Computed values

Q: What does PBE give for SnNiMgCa (space group F-43m)?
A: The E_f is -0.19 eV atom⁻¹.

Task: estimate the r2SCAN result for WSrBa2O6 (space group R3).
Answer: magnetic moment 0.00 Bohr magnetons per atom

Q: What does r2SCAN+rVV10 give for brannerite-type MgV2O6 (space group C2/m)?
A: The E_f is -2.70 eV atom⁻¹.
When it is measured, the formation enthalpy is -2200 kJ/mol (298 K, Kubaschewski's thermochemical tables).

Task: estimate the r2SCAN result for Pt6Rh3B (space group R3m).
Answer: maximum local magnetic moment 1.08 Bohr magnetons, μ0M 0.00 T, absolute value of the spin polarization at EF 0.0 % and energy advantage of parallel spin alignment over the best alternative arrangement -2 meV per magnetic atom

Task: estimate the r2SCAN+rVV10 result for Sr(OH)Cl·2H2O (space group Cm).
Answer: magnetic moment 0.00 Bohr magnetons per atom

Q: What does PBE give for Si6O11Cl2 (space group Fmm2)?
A: The E_f is -2.57 eV atom⁻¹.

Q: What does r2SCAN give for skutterudite rhodium triantimonide?
A: The theoretical density is 7.71 g/cc, the ΔE vs. competing phases is -65 meV/atom and the cohesive energy of the solid is 3.71 eV atom⁻¹.
As measured, RhSb3 (Im-3) has a density of 7.96 g/cm³ (X-ray density).

Task: estimate the r2SCAN result for BeRe2Si3 (space group I4_1md).
Answer: theoretical density 10.50 g/cc, ΔE vs. competing phases -50 meV/atom and cohesive energy of the solid 5.92 eV atom⁻¹

Task: estimate the HSE06 result for Dion–Jacobson layered perovskite Nb2LaCsO7.
Answer: calculated Eg 3.07 eV

Task: estimate the r2SCAN result for BeNaSb (space group P-6m2).
Answer: average volume per atom 23.7 Å3/atom
In the lab, BeNaSb (P63/mmc) shows a volume of 23.10 Å³/atom (diffraction).

Q: What does PBE give for potassium tetrafluoromanganate(III) (space group R-3)?
A: The maximum local magnetic moment is 3.11 Bohr magnetons, the μ0M is 0.47 T and the energy advantage of parallel spin alignment over the best alternative arrangement is 11.4 meV per magnetic atom.
When KMnF4 (P21/c) is measured, the ordered moment is 2.83 μB (for Mn, 1.5 K, neutron powder diffraction).

Q: What does PBE give for CrMn3S3Cl3 (space group C2/m)?
A: The magnetic moment is 0.00 Bohr magnetons per atom.

Task: estimate the r2SCAN result for Ni3U2Si (space group P6_3/mmc).
Answer: E_f -0.47 eV atom⁻¹

Task: estimate the r2SCAN result for CrB-type zirconium cobalt.
Answer: elastic shear modulus 42 GPa and elastic modulus (E) 114 GPa
Experiment gives ZrCo (Pm-3m) a shear modulus of 49.2 GPa (polycrystal, 296 K, ultrasonic) and a Young's modulus of 132 GPa (polycrystal, 296 K, ultrasonic).

Q: What does HSE06 give for Cr5CoS8 (space group I-4m2)?
A: The Eg^HSE06 is 1.43 eV.

Task: estimate the r2SCAN result for BaSiB2O6 (space group P1).
Answer: theoretical density 4.29 g/cc, ΔE vs. competing phases 60 meV/atom and cohesive energy of the solid 6.53 eV atom⁻¹

Q: What does r2SCAN+rVV10 give for SrBr2·H2O (space group Pnma)?
A: The E_f is -1.79 eV atom⁻¹.
In the lab, it shows a formation enthalpy of -246.2 kcal/mol for SrBr2(H2O)1 (single crystal, 298 K).

Q: What does r2SCAN give for ReGdCaO6 (space group C222)?
A: The E_f is -2.65 eV atom⁻¹.

Q: What does r2SCAN+rVV10 give for cubic antiperovskite Ba3SbN (space group Pm-3m)?
A: The E_f is -1.07 eV atom⁻¹.

Q: What does r2SCAN+U give for Cr2Fe4Sr2O11 (space group C2)?
A: The average volume per atom is 13.3 Å3/atom.

Task: estimate the r2SCAN+D4 result for HgCuSBr (space group Pmma).
Answer: E_f -0.37 eV atom⁻¹

Task: estimate the r2SCAN result for TcVB (space group Cmcm).
Answer: magnetic moment 0.00 Bohr magnetons per atom

Task: estimate the r2SCAN result for PdMgGd (space group P-62m).
Answer: E_f -0.65 eV atom⁻¹

Task: estimate the r2SCAN result for Fe3BaO6 (space group C2/m) (remark: the magnetic order is undecided).
Answer: magnetic moment 0.40 Bohr magnetons per atom

Task: estimate the r2SCAN+U result for Mn4CaO8 (space group P-1).
Answer: magnetic moment 0.00 Bohr magnetons per atom

Q: What does the learned potential PET-OMATPES, at its own relaxed structure and not DFT's give for Th3Fe2Sb4 (space group I-42d)?
A: The volume V after geometry optimisation with a machine-learned force field is 25.24 Å3/atom, the MLIP formation energy (MLIP-relaxed structures) is -0.673 eV atom⁻¹ and the ΔE_MLIP vs. competing phases (all phases MLIP-relaxed) is 195 meV/atom.

Task: estimate the r2SCAN+rVV10 result for Mn2CdOSe2 (space group I-4m2).
Answer: average volume per atom 20.1 Å3/atom

Q: What does r2SCAN give for Cu4TiSc (space group F-43m)?
A: The magnetic moment is 0.00 Bohr magnetons per atom.

Task: estimate the r2SCAN result for PtSeS (space group P3m1).
Answer: theoretical density 7.85 g/cc and ΔE vs. competing phases 12 meV/atom

Q: What does HSEsol give for SnMgTl2Te4 (space group I-42m)?
A: The magnetic moment is 0.00 Bohr magnetons per atom.

Task: estimate the r2SCAN+D4 with independent particles and HSE06's gap result for (C4H6O2)(Br2) (space group P-1) (gap: HSE06, wavelength: 589, thickness: 500).
Answer: high-frequency dielectric constant ε∞ in the independent-particle approximation 3.39

Task: estimate the r2SCAN+U result for Dy2NiO4 (space group Pbam).
Answer: E_f -3.07 eV atom⁻¹